Calculated properties

CdSc2S4 thiospinel, r²SCAN-relaxed geometry by PBEsol with ACBN0's U's => computed E_gap 2.0 eV [expt.: band gap = 2.3 eV (spinel)]
calcium metavanadate in C2/m by BEEF-vdW => V/N 15 Å^3/atom
lead tetraborate in Pmn21 by HSE06, corrected for spin-orbit coupling => ΔH_f -2.3 eV per atom [expt.: formation enthalpy = -2858 kJ/mol (298 K)]
AgAuTe4 in P2/c by RPBE, Reuss's bound, as under hydrostatic pressure => incompressibility 14 GPa [expt.: bulk modulus = 41.1 GPa (low-pressure monoclinic P2/c, single crystal, 300 K, high-pressure XRD)]
rhombohedral CsGeBr3 in R3m by revPBE+D3 => ΔH_f -1.2 eV per atom
Tl2SnS3 in C2/m by B3LYP => ΔH_f -0.5 eV per atom
orthorhombic germanium disulfide by PET-OMATPES (a learned potential that was trained on r²SCAN), at its own relaxed structure and not DFT's => ΔH_f -0.4 eV per atom [expt.: GeS2 (phase not stated): formation enthalpy = -125.4 kJ/mol (298 K)]
α-lithium nitride by HSEsol => computed minimum direct band gap 2.29 eV
NdPt2 in Fd-3m by optB88-vdW => a-axis length 7.806 Å [expt.: a = 7.694 Å (C15 Cu2Mg type)]
hexagonal YAlO3 in P63/mmc by B3LYP => a-axis length 3.477 Å, c lattice constant 11.420 Å [expt.: a = 3.678, c = 10.52 Å (hexagonal)]
tephroite (manganese orthosilicate) by RPBE => ΔH_f -1.9 eV per atom [expt.: formation enthalpy = -1730.5 kJ/mol (298 K)]
pyrochlore lanthanum zirconate by vdW-DF-cx => ΔH_f -3.6 eV per atom [expt.: formation enthalpy = -4102 kJ/mol (powder, 298 K, high-temperature oxide melt drop solution calorimetry)]